| Compound | Space group | System | Method | Result | experiment |
|---|---|---|---|---|---|
| Rh2Cu | I4/mcm | - | PET-OMat-S (machine-learned potential) | energy of formation 0.29 eV per atom | - |
| Cd3Zn3STe5 | Cm | - | Stillinger-Weber (force field) | volume 29.4 Å³ per atom | - |
| BaMoP2O8 | P-3m1 | - | PBEsol | density of states within about 0.4 eV of the Fermi level 0.220 states/eV per atom; spin polarisation near the Fermi level 93.55 %; shear modulus (Hill average) 41.62 GPa; Young's modulus (Hill average) 105.5 GPa; elastic constant C11 171.5 GPa; elastic constant C12 76.55 GPa | - |
| CuGaW₂O₈ | P2, #3 | - | RPBE | energy of formation -1.68 eV per atom | - |
| CsRbFe4As4 | Cmmm | -3.6% biaxial strain in the (100) plane | PBE | density of states at the Fermi level 0.797 states/eV per atom; spin polarisation near the Fermi level -66.66 %; largest spin moment on one atom 0.928 μB; energy relative to the unstrained cell 18.60 meV/atom; mean in-plane stress, positive in tension -4.126 GPa | - |
| stishovite (SiO2) | P42/mnm | - | r2SCAN+D3(BJ)-ATM | elastic constant C33 772.9 GPa; elastic constant C44 260.4 GPa; Poisson's ratio (Hill average) 0.208; longitudinal speed of sound in a polycrystal 12.03 km/s; transverse speed of sound in a polycrystal 7.307 km/s; elastic Debye temperature 1214 K | C33 776 GPa (stishovite (rutile structure), 298 K), C44 252 GPa (stishovite (rutile structure), 298 K), Poisson's ratio 0.217 (single crystal, Hill average of measured single-crystal constants), longitudinal speed of sound 11.9 km/s (stishovite), transverse speed of sound 7.12 km/s (stishovite, polycrystal, 298 K, ultrasonic interferometry), Debye temperature 1183 K (single crystal, from elastic constants, mean sound speed from measured single-crystal elastic constants) |
| ScAlN₂ | Pna2₁, #33 | - | PBEsol | lattice constant a 5.804 Å; lattice constant b 6.849 Å; density 3.487 g/cm³; mean distance to the nearest neighbour 1.931 Å; shortest distance from N to its first shell of neighbours 1.875 Å; longest distance from N to its first shell of neighbours 2.160 Å | - |
| C49 hafnium disilicide | - | - | vdW-DF | volume 17.2 Å³ per atom | volume 16.23 Å³/atom (diffraction) |